Calculated properties

When unstrained In6Se7 (P21) is measured, the volume is 25.55 Å³/atom (diffraction). r2SCAN predicts that In6Se7 (space group P21/m) (+2.4% biaxial strain in the (001) plane) has a cell volume per atom of 27.0 Å³/atom.